Calculated properties

HSE predicts that Rh (space group P6<sub>3</sub>/mmc) has a mean atomic volume of 13.5 Å³ per atom. In experiments on Rh (Fm-3m), the volume is 13.75 Å³/atom (diffraction). DFT-LDA predicts that Ru<sub>3</sub>Pt<sub>2</sub>Ni (space group P4/mmm) has a mean atomic volume of 13.1 Å³ per atom. GGA-PBEsol predicts that Mg3Zn4Te7 (space group R3m) has a mean atomic volume of 30.1 Å³ per atom. SCAN+rVV10 predicts that La<sub>2</sub>O<sub>2</sub>BrI (space group P4mm) has a mean atomic volume of 23.9 Å³ per atom.